{"formula": "Cu3PS3", "sg": "R3c", "xc": "optB88-vdW", "theoretical band gap [eV]": 1.2}
{"formula": "cubic KF (potassium fluoride)", "sg": "Fm-3m", "xc": "GW (G₀W₀@PBE)", "theoretical band gap [eV]": 9.8, "observed": "band gap 11.0 eV"}
{"formula": "rhombohedral NaSbTe2", "sg": "R-3m", "case": "on the lattice of AgSbTe2", "xc": "PW91", "theoretical band gap [eV]": 0.7, "observed": "unstrained NaSbTe2 (alloy, Fm-3m): band gap 0.47 eV"}
{"formula": "orthorhombic ordered Sn0.5Ge0.5O2", "sg": "Cmmm", "case": "+4.5% uniaxial strain along [100], other dimensions held", "xc": "HSE06@PBE", "theoretical band gap [eV]": 2.2}
{"formula": "trigonal Ga3Al3N3As2P", "sg": "P31m", "case": "-3.6% biaxial strain in the (0001) plane", "xc": "WC", "theoretical band gap [eV]": 0.0}
{"formula": "ZrTiCr2Fe2", "sg": "Amm2", "xc": "PBE", "theoretical band gap [eV]": 0.0}
{"formula": "orthorhombic HfZr2SiO8", "sg": "Amm2", "xc": "HSE06", "theoretical band gap [eV]": 5.1}
{"formula": "1T-titanium(IV) selenide", "sg": "P-3m1", "case": "at 3 GPa", "xc": "LDA", "theoretical band gap [eV]": 0.0, "observed": "TiSe2 (1T, normal state (1x1x1), P-3m1) at ambient pressure: band gap 0.08 eV (300 K, ARPES)"}
{"formula": "monoclinic HfCSi4N8", "sg": "Pm", "xc": "HSE06", "theoretical band gap [eV]": 3.1}
{"formula": "trigonal tantalum tungsten molybdenum carbide (TaW2Mo2C5)", "sg": "P3m1", "case": "+4.5% shear strain between [1-100] and [0001]", "xc": "r2SCAN", "theoretical band gap [eV]": 0.0}
{"formula": "orthorhombic Ti3Al5 intermetallic", "sg": "Pmmm", "case": "-1.5% biaxial strain in the (001) plane", "xc": "r2SCAN", "theoretical band gap [eV]": 0.0}
{"formula": "tetragonal cesium sodium sulfide (CsNaS)", "sg": "P4/nmm", "xc": "GW (G₀W₀@PBE)", "theoretical band gap [eV]": 3.8}
{"formula": "trigonal ordered Ga0.5Al0.5As", "sg": "P3m1", "case": "-1.6% biaxial strain in the (0001) plane", "xc": "HSEsol", "theoretical band gap [eV]": 1.6}
{"formula": "orthorhombic ordered Ba0.5Sr0.5HfO3", "sg": "Cmmm", "case": "-1.5% uniaxial strain along [100]", "xc": "HSE06@PBE", "theoretical band gap [eV]": 5.4}
{"formula": "tetragonal ordered LaGa0.5In0.5O3", "sg": "P4/mmm", "xc": "r2SCANh", "theoretical band gap [eV]": 2.9}
{"formula": "rhombohedral LiAsF6 (lithium hexafluoroarsenate(V))", "sg": "R-3", "xc": "GW (G₀W₀@PBE)", "theoretical band gap [eV]": 10.0}
{"formula": "orthorhombic nickel aluminum arsenide (Ni2AlAs)", "sg": "Pmc2_1", "case": "+2% biaxial strain in the (100) plane", "xc": "r2SCAN+rVV10", "theoretical band gap [eV]": 0.0}
{"formula": "tetragonal strontium tin hafnium oxide (SrSnHf2O6)", "sg": "P4/mmm", "xc": "PBE", "theoretical band gap [eV]": 2.9}
{"formula": "orthorhombic titanium tantalum sulfide (TiTaS4)", "sg": "Cmmm", "xc": "PBEsol", "theoretical band gap [eV]": 0.0}
{"formula": "tetragonal ordered Cd0.8Hg0.2Te", "sg": "I-4", "xc": "HSE06@PBE", "theoretical band gap [eV]": 1.1, "observed": "Cd0.8Hg0.2Te (alloy, F-43m): band gap 1.05 eV (300 K, optical transmission)"}
{"formula": "NiCu4Zn5", "sg": "P4/mmm", "case": "-1.6% biaxial strain in the (001) plane", "xc": "PBE", "theoretical band gap [eV]": 0.0}
{"formula": "SiO2", "sg": "I4/mmm", "case": "-1% uniaxial strain along [100]", "xc": "HSE06@PBE", "theoretical band gap [eV]": 7.2, "observed": "unstrained SiO2 (α-quartz, P3121): band gap 8.9 eV"}
{"formula": "trigonal tin zirconium tungsten selenide (SnZrWSe6)", "sg": "P3m1", "xc": "HSE06", "theoretical band gap [eV]": 0.0}
{"formula": "Ba3SnTi2O9", "sg": "P4/mmm", "case": "+1.6% uniaxial strain along [001], other dimensions held", "xc": "PBE", "theoretical band gap [eV]": 1.7}
{"formula": "α-germanium(II) telluride", "case": "+1.5% biaxial strain in the (0001) plane, other dimensions held", "xc": "revPBE", "theoretical band gap [eV]": 0.8, "observed": "unstrained GeTe (R3m): optical gap 0.8 eV (crystalline, approximate absorption edge, probably Burstein-shifted above the true gap)"}
{"formula": "SnSi4C5", "sg": "P3m1", "case": "+1% uniaxial strain along [0001]", "xc": "HSE06@PBE", "theoretical band gap [eV]": 1.8}
{"formula": "trigonal niobium platinum selenide (NbPt2Se6)", "sg": "P-3m1", "case": "+5.4% shear strain between [1-100] and [0001]", "xc": "rev-vdW-DF2", "theoretical band gap [eV]": 0.0}
{"formula": "orthorhombic Ta2O5 (ditantalum pentoxide)", "sg": "Pbam", "xc": "HSE06@PBE", "theoretical band gap [eV]": 5.0, "observed": "Ta2O5 (orthorhombic): band gap 4.1 eV"}
{"formula": "tetragonal barium zirconium tantalum oxide (Ba2ZrTaO6)", "sg": "P4/mmm", "xc": "PBEsol", "theoretical band gap [eV]": 0.0}
{"formula": "monoclinic scandium indium aluminum nitride (ScInAl4N6)", "sg": "Cm", "xc": "HSEsol", "theoretical band gap [eV]": 4.1}
{"formula": "tetragonal HfSiO4 (hafnium(IV) silicate)", "sg": "I4_1md", "xc": "PBEsol+U", "theoretical band gap [eV]": 3.2, "observed": "HfSiO4 (amorphous): band gap 6.0 eV"}
{"formula": "hexagonal MnTe (manganese monotelluride)", "sg": "P6_3/mmc", "xc": "r2SCAN", "theoretical band gap [eV]": 0.8, "observed": "optical gap 1.3 eV (B8)"}